Calculations on Ti4Te3Se in C2, #5 with DFT-r2SCAN yield a mass density of 6.702 g/cm^3, an average nearest-neighbor distance ⟨dNN⟩ of 2.708 Å, a unit cell dimension a of 5.086 Å, a b of 12.52 Å, a unit-cell edge length c of 5.083 Å and a conventional unit cell angle β of 90.03 deg.
Calculations on TeO3 in R-3c (-4.5% biaxial strain in the (11-20) plane, other dimensions held) with DFT-r2SCAN yield a lowest ω_opt(Γ) (< 0 if imaginary) of 227.2 cm^-1, a mean electronic dielectric constant ε∞ of 4.344 and an isotropically averaged refractive index n(λ → ∞) of 2.084.
With MS2, we obtain for HgSiSbH in P3m1 a computed minimum vertical band gap of 1.927 eV.
Calculations on Al6BAs7 in R3m, #160 with DFT-r2SCAN yield a hole conductivity effective mass (directional harmonic mean) of 0.229 m₀.
Calculations on Ba3FeNb2O9 in P-3m1, #164 with vdW-DF yield a magnetization M of 0.27 Bohr magnetons per atom.
Calculations on CaBi2O6 in P-31m (-1% biaxial strain in the (0001) plane) with DSH yield a computed minimum vertical band gap of 4.479 eV.
With DFT-PBEsol, we obtain for L10 titanium aluminide a D(E) averaged from about 0.2 eV below to about 0.2 eV above EF of 0.917 states/eV per atom and a ⟨vF⟩ of 3.632 10⁵ m/s.
Calculations on LiHfIrSn in F-43m, #216 with DFT-PBEsol (remark: doubtful: two programs disagree under PBEsol) yield an effective mass of electrons of 6.22 m₀.
Calculations on BaIn2 in Imma, #74 (-0.75% (001) biaxial strain) with MACE-MPA-0 (machine-learned potential) (remark: without LO-TO splitting) yield an ω_max(Γ) of 131 cm^-1.
With DFT-r2SCAN, we obtain for Li2MgCdSb2 in P-4m2 a maximum phonon frequency at Γ (simulation cell) of 323.4 cm^-1.
With DFT-HSE06, we obtain for ZnScAsSe in R3m, #160 (remark: without LO-TO splitting) an ω_max(Γ) of 273 cm^-1.
With r2SCAN+D3(BJ), we obtain for MgSc2GeN4 in I-42m, #121 (with the lattice vectors of MgSc2SiN4) a low-frequency dielectric constant of 10.2.
Measurements on InGa3N4 (alloy, P63mc) find a band gap of 2.55 eV (film, 105 nm, 295 K, optical transmission). Calculations on InGa3N4 in Amm2, #38 (+1% (001) biaxial strain) with DFT-HSE06 yield a computed minimum vertical band gap of 1.938 eV.
Calculations on CdZn2In2O6 in R3m, #160 (at a pressure of 5 GPa) with N12 yield a V/N of 12.9 Å^3/atom.
Calculations on Nb3W5 in Pmm2, #25 with DFT-PBEsol yield a V/N of 16.6 Å^3/atom.
With non-SCC DFTB (tight binding), we obtain for SiO2 in C2221 (+3% uniaxial strain along [001]) a strain-induced change in total energy of 1.159 meV atom⁻¹ and a longitudinal stress in uniaxial tension (+) or compression (−) of 0.808 GPa.
Calculations on Sn2GeSi7 in Imm2, #44 with DFT-HSE06 yield a computed minimum vertical band gap of 0.622 eV and a hole conductivity effective mass (directional harmonic mean) of 0.176 m₀.
With DFT-HSE06, we obtain for barium indate in P4/mmm, #123 a unit cell dimension a of 4.198 Å, a unit-cell edge length c of 8.378 Å, a mass density of 6.571 g/cm^3 and an average nearest-neighbor distance ⟨dNN⟩ of 2.267 Å.
Calculations on La2PtNiZn4 in Amm2, #38 with PBEsol+DMFT yield a largest long-lived d-shell local moment in the paramagnetic state of 0.032 Bohr magnetons, a maximum instantaneous local moment of a d shell of 0.929 Bohr magnetons and a quasiparticle mass enhancement of 1.041.
With DFT-HSE06, we obtain for Nb2PtAu in P4/mmm, #123 a single-crystal elastic constant C44 of 143.9 GPa, a polycrystalline Poisson's ratio ν (Hill average) of 0.303, an aggregate compressional wave velocity VP of 4.976 km s⁻¹, a transverse sound velocity vt of the polycrystalline aggregate of 2.646 km s⁻¹ and a Debye temperature derived from elastic moduli of 345.4 K.
With DFT-HSE06, we obtain for MnRuAuAl in F-43m, #216 a V/N of 14.7 Å^3/atom.
With LAK, we obtain for Fr2CsCuF6 in Fm-3m (on the lattice of Fr2CsAgF6) a magnetization M of 0.20 Bohr magnetons per atom.
With MACE-MPA-0 (machine-learned potential), we obtain for B2PN in P-4m2, #115 (remark: doubtful: it relaxed to a cell whose proportions differ from the given one's by over 8%) a single-crystal elastic constant C44 of 133.7 GPa, a polycrystalline Poisson's ratio ν (Hill average) of 0.272, a calculated Vickers hardness (empirical relation) of 13.51 GPa, an aggregate compressional wave velocity VP of 9.544 km s⁻¹, a transverse sound velocity vt of the polycrystalline aggregate of 5.339 km s⁻¹ and a Debye temperature derived from elastic moduli of 856.7 K.
With DFT (LDA), we obtain for K3InI4 in I4/mmm, #139 (+2% [100] uniaxial strain) a strain-induced change in total energy of 1.974 meV atom⁻¹ and a longitudinal stress in uniaxial tension (+) or compression (−) of 0.763 GPa.